Simulation summary

tetragonal LaVO4 [I41/amd] / PET-MAD-S 1.6+D3(BJ) (machine-learned potential) / mean atomic volume 15 Å³/atom [experiment: LaVO4 (P21/c): volume 13.91 Å³/atom (diffraction)]